- B2 ruthenium monoaluminide (No. 221), (110)-plane biaxial strain: +1.6%: MACE-MPA-0 (machine-learned potential) volume 13.9 Å³ per atom; vs lab value: unstrained RuAl (Pm-3m): volume 13.39 Å³/atom (diffraction)
- C$_{5}$H$_{6}$O$_{2}$ (No. 14), at 3 GPa: r2SCAN+D3(BJ) volume 7.4 Å³ per atom; vs lab value: C5H6O2 (P21/c) at ambient pressure: volume 9.14 Å³/atom (163 K, diffraction)
- TiNbSn$_{2}$As$_{2}$ (No. 99): HSE volume 19.6 Å³ per atom
- C$_{6}$H$_{4}$ClP$_{3}$ (No. 2): r2SCAN+D3(BJ) volume 14.3 Å³ per atom
- CaBePH (No. 156): GGA-PBEsol volume 13.1 Å³ per atom
- GeBi$_{6}$Te$_{10}$ (No. 166), (0001)-plane biaxial strain: -2.4%: GFN1-xTB (tight binding) volume 28.9 Å³ per atom
- C$_{3}$S$_{8}$ (No. 2), at 1 GPa: r2SCAN+D3(BJ) volume 19.2 Å³ per atom; vs lab value: C3S8 (P-1) at ambient pressure: volume 20.98 Å³/atom (diffraction)
- Ag$_{2}$CuAlSe$_{4}$ (No. 82), +3.6% uniaxial deformation along [001]: GGA-PBEsol volume 23.3 Å³ per atom
- HfTa$_{2}$Si$_{2}$ (No. 127): r2SCAN-L volume 16.3 Å³ per atom
- Bi$_{2}$Si$_{2}$O$_{7}$ (No. 227): optB88-vdW volume 11.2 Å³ per atom
- RhPdAs (P4/nmm): SevenNet-l3i5 (machine-learned potential) volume 15.8 Å³ per atom
- Pb2SnSe3 (P-3m1): MACE-MPA-0 (machine-learned potential) volume 29.4 Å³ per atom
- Au$_{5}$Ag$_{4}$Sn (No. 156): r²SCAN volume 20.3 Å³ per atom
- SnSi7 (P-4m2): GFN1-xTB (tight binding) volume 23.0 Å³ per atom
- Lu$_{2}$C$_{2}$N$_{4}$O (No. 15), (001)-plane biaxial strain: -0.5%: GGA-PBEsol volume 10.9 Å³ per atom
- Ti$_{3}$Cu$_{2}$In$_{3}$ (No. 189), (0001)-plane biaxial strain: +0.8%: rVV10 volume 17.9 Å³ per atom
- GeRuSi (Pnma): PET-OMat-S (machine-learned potential) volume 15.0 Å³ per atom
- K2InSbI6 (R3): r²SCAN volume 46.2 Å³ per atom
- In$_{4}$PbGe$_{3}$Te$_{4}$ (No. 6): BEEF-vdW volume 36.1 Å³ per atom
- TiSiGe (Amm2), +1.5% biaxial strain in the (010) plane: HISS volume 15.0 Å³ per atom
- cinnabar-type mercury monoxide, +1% uniaxial deformation along [11$\bar{2}$0]: rev-vdW-DF2 volume 16.7 Å³ per atom; vs lab value: unstrained HgO (Imm2): volume 16.13 Å³/atom (diffraction)
- TiRu$_{6}$Si$_{5}$ (No. 65), -1% uniaxial deformation along [010]: GGA-PBEsol volume 12.5 Å³ per atom
- Nb$_{6}$Cr (No. 12): GFN1-xTB (tight binding) volume 17.5 Å³ per atom
- CoNi3Al4 (Pmmm): MEAM (force field) volume 11.9 Å³ per atom